First-principles data

sodalite-type Ca$_4$Al$_6$WO$_{16}$ (I-43m, #217) | RPBE | energy of formation -2.81 eV/atom
Ru2Si3 (Pbcn) | PET-OMATPES (a learned potential that was trained on r²SCAN), at its own relaxed structure and not DFT's | energy of formation -0.60 eV/atom
CsIO3 (R3m) | BEEF-vdW | energy of formation -0.99 eV/atom; vs lab value: CsIO3 (cubic, Pm-3m): formation enthalpy -547 kJ/mol
chalcopyrite CdGeAs2 (I-42d) | optB86b-vdW | energy of formation -0.06 eV/atom; vs lab value: formation enthalpy -64.8 kJ/mol
Th3P4-type Nd$_3$Te$_4$ | PBE0 | energy of formation -1.70 eV/atom
La5 Si3 (I4/mcm, #140) | B3LYP | energy of formation -0.60 eV/atom
chromic bromide (R-3, #148) | PBE+D3 (remark: D3 may have made this false) | energy of formation -0.81 eV/atom; vs lab value: formation enthalpy -427 kJ/mol, or -1.11 eV/atom (298 K)
Ag1 K2 S4 V1 (Fddd, #70) | revPBE+D3 | energy of formation -0.93 eV/atom
Bi1 Er1 Pd1 (F-43m, #216) | LDA | energy of formation -1.00 eV/atom
molybdenum(III) sulfide (P2$_1$/m, #11) | r²SCANh | energy of formation -0.82 eV/atom; vs lab value: formation enthalpy -407.1 kJ/mol, or -0.8439 eV/atom (monoclinic, 298 K)
Al1 Nb1 Ni2 (Fm-3m, #225) | MACE-MPA-0 (a learned potential that was trained on PBE), at its own relaxed structure and not DFT's | energy of formation -0.42 eV/atom
Mn3 O8 Ta2 (I4$_1$/a, #88) | vdW-DF2 | energy of formation -2.53 eV/atom
cuprous azide (I4$_1$/a, #88) | SCAN | energy of formation 0.61 eV/atom; vs lab value: formation enthalpy 281 kJ/mol
L12 scandium trialuminide | LAK | energy of formation -0.47 eV/atom; vs lab value: formation enthalpy -174 kJ/mol (L12 ordered cubic, 300 K)
L12 ScPt$_3$, on the r2SCAN structure | RPA | energy of formation -1.09 eV/atom; vs lab value: formation enthalpy -380 kJ/mol
Cs2ZnGe3S8 (P21/c) | optB88-vdW (remark: it relaxed far from the starting structure) | energy of formation -0.80 eV/atom